First-principles data

| Crystal | Symmetry | System | Theory | Remark | Volume [Å³/atom] | lab value |
|---|---|---|---|---|---|---|
| TaCuB | Cmcm, No. 63 | under an applied pressure of 8 GPa | HSE06 | - | 11.1 | - |
| WV2C | Cmcm | +2% uniaxial strain along [100] | PBEsol | - | 11.1 | - |
| Sc₆RuSe₂ | P6̄2m, No. 189 | under an applied pressure of 6 GPa | r2SCAN | - | 18.9 | - |
| V₅Pd | P4/mmm, No. 123 | (001) in-plane biaxial strain of -0.8% | MEAM (force field) | - | 14.0 | - |
| NiAg₃ | P4/nmm, No. 129 | - | PET-OMat-S (machine-learned potential) | - | 16.0 | - |
| ordered WSe₁.₅Te₀.₅ | P3m1, No. 156 | - | r2SCAN+rVV10 | - | 21.9 | - |
| LuInSn₂ | P4/nmm, No. 129 | - | r2SCAN | - | 24.6 | - |
| In (indium) | I4/mmm, No. 139 | - | PET-OMat-S (machine-learned potential) | - | 27.4 | volume = 26.14 Å³/atom (diffraction) |
| PbSnSeTe | P4mm, No. 99 | - | PET-MAD-S 1.6 (machine-learned potential) | - | 31.6 | - |
| δ-Pd₂Al₃ | - | -2% [11̄00] uniaxial strain | r2SCAN | - | 15.8 | - |
| ScCN2F | Cmcm | - | PBEsol | - | 10.3 | - |
| Mo₅CuAl₄ | P4/mmm, No. 123 | - | r2SCAN | - | 14.9 | - |
| Pt₂Cu₂Mn | R3̄m, No. 166 | - | PBEsol | not the ground state | 13.4 | - |
| Sb₄S₂Se₃Te | Pm, No. 6 | - | r2SCAN+D3(BJ) | - | 27.5 | - |
| In2ScN3 | P3m1 | - | PBEsol | - | 15.0 | - |
| Y₄CoRh₅Sn₄ | Pm, No. 6 | - | PBEsol | - | 19.4 | - |
| TeSeO₄ | Ima2, No. 46 | (100) in-plane biaxial strain of -4.5% | PBEsol | - | 14.1 | unstrained TeSeO4 (P1): volume = 15.14 Å³/atom (diffraction) |
| BaPb₃ | R3̄m, No. 166 | +2.25% [0001] uniaxial strain | PBEsol | - | 33.0 | - |
| Sc2GeO5 | C2/c | -1% uniaxial strain along [010] | PBEsol | - | 12.5 | unstrained Sc2GeO5 (C2/c): volume = 12.69 Å³/atom (diffraction) |
| ordered LuTe₀.₅S₀.₅ | R3m, No. 160 | - | HSEsol+SOC | - | 22.4 | - |
| GaAl₂C | P6₃/mmc, No. 194 | - | AM05 | - | 13.3 | - |
| Nb₃CoNi₂Si₃ | P3m1, No. 156 | (0001) in-plane biaxial strain of -0.5% | r2SCAN | - | 14.9 | - |
| ordered HfSi₀.₅Ge₀.₅ | Pmmm, No. 47 | - | PBEsol | - | 17.6 | - |
| Hf₃Te₂Se | R32, No. 155 | - | r2SCAN | - | 22.1 | - |
| LaRh₂O₆ | P3̄1m, No. 162 | (101̄0) in-plane biaxial strain of -1.2% | r2SCAN | - | 13.2 | - |
| Al₆BAs₇ | R3m, No. 160 | - | r2SCAN | - | 21.6 | - |
| AgCu2O4 | Imma | -1.5% biaxial strain in the (010) plane | PET-OMat-S (machine-learned potential) | - | 12.9 | - |
| TaTi3Co12 | Immm | - | PBEsol | - | 11.4 | - |
| La₂Cu₂Au₃ | C2/m, No. 12 | under an applied pressure of 3 GPa | r2SCAN | - | 20.3 | - |
| NiPt₃Te₄ | Fmmm, No. 69 | (001) in-plane biaxial strain of +1% | MACE-MPA-0 (machine-learned potential) | - | 26.5 | - |
| TaMoNiAl | F4̄3m, No. 216 | - | SOGGA | - | 14.4 | - |
| CsLiHg4Bi2 | P3m1 | - | r2SCAN | - | 32.7 | - |